First-principles data

[SCAN+rVV10] monoclinic ordered Al0.75Ga0.25Se0.5S0.5 (Pm): volume per atom = 23 Å³/atom
[PET-MAD-S 1.6 (machine-learned potential)] rhombohedral Zr4CN3 (R-3m): volume per atom = 12 Å³/atom
[SCAN+rVV10] rhombohedral AlGaNP (R3m), under 4 GPa pressure: volume per atom = 15 Å³/atom
[HISS] triclinic ordered AgIn0.5Ga0.5Te0.5Se1.5 (P1): mh* (harmonic average over directions) = 0.311 m_e, Hill shear modulus = 18.03 GPa, modulus of elasticity (Hill average) = 48.44 GPa, frequency of the highest optical mode at Γ in the computed cell = 243.3 cm^-1, energy of mixing ΔE_mix (reference states: Ag2In2TeSe3 and Ag2Ga2TeSe3, both in space group C2) = 0.817 meV/atom, Poisson's ratio (Voigt–Reuss–Hill average) = 0.344
[DFT-r2SCAN] orthorhombic GeSi5C6 (Pmm2): calculated Eg^dir = 1.695 eV
[PET-MAD-S 1.6 (machine-learned potential)] monoclinic MoNb3W4 (Cm): volume per atom = 17 Å³/atom
[AM05] monoclinic CdCl3 (C2) (remark: doubtful: it includes the strain energy of another functional's geometry): ΔEf = -0.7 eV/atom
[DFT-r2SCAN] cubic AlCuAgIr (F-43m), keeping the IrPdCuAl lattice: DOS near EF (about ±0.2 eV) = 0.325 states/eV per atom, mean Fermi velocity ⟨vF⟩ = 8.021 10⁵ m/s
[DFT-PBEsol] rhombohedral Bi6Ag3PtNi2 (R-3), biaxial ε∥ = -0.5%, (0001) plane: DOS near EF (about ±0.4 eV) = 0.400 states/eV per atom, E_strained − E_unstrained = 0.410 meV/atom, mean in-plane normal stress in the tension-positive convention = -0.640 GPa
[DFT-r2SCAN] tetragonal ScBaGeF (P4/nmm) (remark: doubtful): ε∞ (isotropic average) = 8.008, static refractive index n(0) averaged over directions = 2.830
[DFT-HSE06] CaCl2-type platinic oxide, uniaxial [001] strain of -4.5%: min. optical phonon freq. at Γ (imag. as negative) = 186.4 cm^-1
[GW (G₀W₀@PBE)] tetragonal CdZn2BeSe4 (P-42m): calculated Eg = 2.5 eV
[RS-DDH] monoclinic ordered Mg1.5Zn0.5SiO4 (Cm), +3% [001] uniaxial strain, lateral dimensions fixed: calculated Eg = 6.6 eV
[DFT-HSE06] 3R-copper indium oxide, [11-20]–[1-100] shear strain: +3.6% (remark: without LO-TO splitting): maximum zone-center phonon frequency (no LO-TO splitting) = 676 cm^-1 [experiment: unstrained CuInO2 (3-layer polytype, R-3m): highest zone-centre phonon 678 cm⁻¹ (powder, Raman)]
[DFT-r2SCAN] MgCuNiAl (F-43m): dimensionless electron–phonon coupling λel-ph = 0.244, mean free path of electrons at room temperature = 18.27 nm
[mBEEF] stishovite (silicon(IV) oxide), uniaxial [100] strain of -1%: E_strained − E_unstrained = 0.967 meV/atom, stress along the uniaxial loading direction (positive for tension) = -3.502 GPa
[evGW0@r2SCAN] hexagonal zirconium(IV) silicate (P63mc): calculated Eg^dir = 7.333 eV
[DFT-PBEsol] cubic aluminum orthoarsenate (F-43m): ΔEf = -2.0 eV/atom [experiment: AlAsO4 (P3121): formation enthalpy -1431.1 kJ/mol, or -2.4721 eV/atom (298.15 K)]
[PET-OMat-S (machine-learned potential)] trigonal Ga3B3As4Sb2 (P3m1): ΔEf = 0.2 eV/atom
[DFT-r2SCAN] CaHgF4 (P4/mmm): frequency of the highest optical mode at Γ in the computed cell = 390.5 cm^-1, energy of mixing ΔE_mix (reference states: CaF2 and HgF2, both in space group Fm-3m) = 1.341 meV/atom
[AM05] hexagonal Mn3Ge (P63/mmc): DOS near EF (about ±0.2 eV) = 1.084 states/eV per atom, spin polarisation of the electronic states near the Fermi level = -8.83 %, largest on-site spin moment = 3.017 Bohr magnetons [experiment: ordered moment 2.4 μB (D0_19, for Mn, 77 K, composition Mn3.4Ge)]
[SevenNet-l3i5 (machine-learned potential)] tetragonal cadmium indium selenide (P-42m): volume per atom = 30 Å³/atom
[DFT-r2SCAN] tetragonal CuSc2La (P4mm), keeping the LaY2Cu lattice: min. optical phonon freq. at Γ (imag. as negative) = 56.10 cm^-1
[DFT-PBEsol] cubic AlRuSc2 (Fm-3m): volume per atom = 17 Å³/atom
[HSE03] Ni2Ga2Sn (P-3m1), -4.5% biaxial strain in the (0001) plane, other dimensions held: calculated Eg = 0.0 eV
[DFT-r2SCAN] monoclinic ordered ZnSnSe1.5Te0.5 (Cm): volume per atom = 30 Å³/atom
[DFT-r2SCAN] monoclinic BiYS3 (P21/m) (remark: doubtful): static εr = 26
[DFT-HSE06] triclinic ordered In0.5Ga0.5SbO4 (P-1): calculated Eg = 2.9 eV
[DFT-r2SCAN] AlB2-type scandium diboride, biaxial ε∥ = +0.8%, (0001) plane (remark: without LO-TO splitting): maximum zone-center phonon frequency (no LO-TO splitting) = 746 cm^-1
[r2SCAN+D3(BJ)] rhombohedral NbHf2Se6 (R-3): volume per atom = 24 Å³/atom
[WC+SOC] tetragonal ordered Hf0.5Ti0.5NbGe (I4mm): DOS near EF (about ±0.2 eV) = 0.523 states/eV per atom
[PET-OMat-S (machine-learned potential)] rutile-type ZrO2 (P42/mnm), at 2 GPa: volume per atom = 13 Å³/atom [experiment: ZrO2 (P21/c) at ambient pressure: volume 11.88 Å³/atom (diffraction)]